First-principles data

rubidium potassium scandium fluoride Rb2KScF6 [R3], compare: structure by RPBE → volume in RPBE 21.89 Å³ per atom, formation energy in RPBE -3.203 eV per atom; vs experiment: Rb2KScF6 (P21/c): volume = 18.17 Å³/atom (150 K, diffraction)
Au4BrCl3 [Pmm2], compare: mixture by RPBE → volume in RPBE 55.52 Å³ per atom, formation energy in RPBE -0.289 eV per atom
Ca(BH4)2 [P3121], compare: structure by RPBE → volume in RPBE 15.83 Å³ per atom, formation energy in RPBE -0.325 eV per atom
LiOCN [R3m], compare: mixture by RPBE → volume in RPBE 12.42 Å³ per atom, formation energy in RPBE -0.916 eV per atom
NaW2O6 [P4/mmm], compare: elements by RPBE → volume in RPBE 13.03 Å³ per atom, formation energy in RPBE -2.022 eV per atom
dibromine trioxide [P1], compare: elements by RPBE → volume in RPBE 32.03 Å³ per atom, formation energy in RPBE 0.312 eV per atom
cesium tantalum telluride CsTaTe3 [P63/mmc], compare: unasked by RPBE → volume in RPBE 43.18 Å³ per atom, formation energy in RPBE -0.614 eV per atom
CsPbAsO4 [Pnma], compare: structure by RPBE → volume in RPBE 21.02 Å³ per atom, formation energy in RPBE -1.310 eV per atom
magnesium beryllium selenide Mg3BeSe4 [I-42m], compare: mixture by RPBE → volume in RPBE 24.97 Å³ per atom, formation energy in RPBE -1.069 eV per atom
L12 Pt3Sc [Pm-3m], compare: mixture by RPBE → volume in RPBE 16.39 Å³ per atom, formation energy in RPBE -1.022 eV per atom; vs experiment: volume = 15.50 Å³/atom (diffraction), formation enthalpy = -380 kJ/mol
CaFeF5 [C2/c], compare: mixture by RPBE → volume in RPBE 15.75 Å³ per atom, formation energy in RPBE -2.866 eV per atom, largest moment on an atom in RPBE 3.88 μB; vs experiment: CaFeF5 (P21/c): volume = 14.11 Å³/atom (diffraction)
Sn2Ca2Si3O12 [I41/acd], compare: mixture by RPBE → volume in RPBE 12.66 Å³ per atom, formation energy in RPBE -2.304 eV per atom
K2TiSiO5 [C2/m], compare: mixture by RPBE → volume in RPBE 19.72 Å³ per atom, formation energy in RPBE -2.486 eV per atom
alpha-MoO3 [Pnma], compare: structure by RPBE → volume in RPBE 16.80 Å³ per atom, formation energy in RPBE -1.809 eV per atom; vs experiment: volume = 12.68 Å³/atom (diffraction), formation enthalpy = -745.2 kJ/mol, or -1.931 eV/atom (molybdite, 298 K)
lead thorium oxide Pb2Th3O8 [I4/mmm], compare: mixture by RPBE → volume in RPBE 20.44 Å³ per atom, formation energy in RPBE -2.854 eV per atom
rock salt tin(II) sulfide [Fm-3m], compare: structure by RPBE → volume in RPBE 25.87 Å³ per atom, formation energy in RPBE -0.338 eV per atom; vs experiment: volume = 24.39 Å³/atom (diffraction); SnS (Pnma): formation enthalpy = -100 kJ/mol (298 K)
cesium technetium hydride CsTcH8 [Cc], compare: mixture by RPBE → volume in RPBE 13.51 Å³ per atom, formation energy in RPBE -0.008 eV per atom
rubidium nickel manganese bromide Rb2NiMnBr6 [Fm-3m], compare: mixture by RPBE → volume in RPBE 31.18 Å³ per atom, formation energy in RPBE -1.025 eV per atom, largest moment on an atom in RPBE 4.29 μB
Rb2PdC2 [P-3m1], compare: mixture by RPBE → volume in RPBE 29.06 Å³ per atom, formation energy in RPBE 0.013 eV per atom; vs experiment: volume = 26.30 Å³/atom (diffraction)
barium germanide BaGe6 [R-3c], compare: mixture by RPBE → volume in RPBE 26.89 Å³ per atom, formation energy in RPBE -0.110 eV per atom; vs experiment: BaGe6 (Cmcm): volume = 22.73 Å³/atom (293 K, diffraction)
barium lanthanum aluminum oxide BaLaAlO4 [I4mm], compare: structure by RPBE → volume in RPBE 14.21 Å³ per atom, formation energy in RPBE -2.833 eV per atom